| compound | space group | system | theory | remark | result | expt. |
|---|---|---|---|---|---|---|
| V₂CuGa(010) | P2₁/m, monoclinic | 7.8 Å thin film | DFT-PBEsol | - | surface energy 2.2 J/m² | - |
| SrHN | Cmcm, orthorhombic | - | SevenNet-0 (machine-learned potential) | doubtful: the cell is unstable against strain in DFT | bulk modulus 40 GPa | - |
| TiWRu3Co3 | P4mm | neutral Co vacancy (next to 4 Co, 4 Ru and 4 W), 32-atom cell | DFT-r2SCAN | - | mean outward shift of the defect site's first shell of neighbours -0.014 Å; largest shift of a host atom 0.031 Å | - |
| CdHgZnSe₃(010) | Cm, monoclinic | 4.2 Å thin film | HISS | - | calculated smallest direct gap 2.914 eV | - |
| K₃NaFe₂O₈ | P3̄m1, trigonal | - | r2SCAN+rVV10 | - | largest spin moment on one atom 1.339 μB | - |
| K4ZnSb2 | R-3m | - | DFT-HSE06 | - | lattice constant a 6.040 Å; lattice constant c 28.94 Å; density 2.535 g/cm³; mean distance to the nearest neighbour 3.118 Å; shortest distance between two atoms 2.491 Å | - |
| Ga₄AlP₃As₂ | F222, orthorhombic | - | DFT-PBEsol | doubtful: it relaxed to a cell whose proportions differ from the given one's by over 8% | volume 21 Å³ per atom | - |
| ordered Mg₀.₅Zn₀.₅O(100) | Pmmn, orthorhombic | 9.0 Å thin film | DFT-r2SCAN | - | calculated band gap 1.4 eV | Mg0.5Zn0.5O (alloy, P63mc): band gap = 4.5 eV (film) |
| ScGeSe3 | Cmc21 | - | vdW-DF2 | - | volume 29 Å³ per atom | - |
| Co₄PdNi(110) | Amm2, orthorhombic | 4.3 Å thin film | PET-OMat-S (machine-learned potential) | - | surface energy 2.2 J/m² | - |
| B2 TiCo | Pm-3m | Li substituting for Ti, 1 in 16 | DFT-r2SCAN | - | density of states within about 0.4 eV of the Fermi level 0.533 states/eV per atom; spin polarisation near the Fermi level 64.41 %; net spin moment of the cell 12.23 μB; largest spin moment on one atom 1.377 μB | - |
| Re₂SSeTe₂ | - | As_S in a sheet, 1 out of 6 | PET-MAD-S 1.6 (machine-learned potential) | - | substitution energy 1.0 eV | - |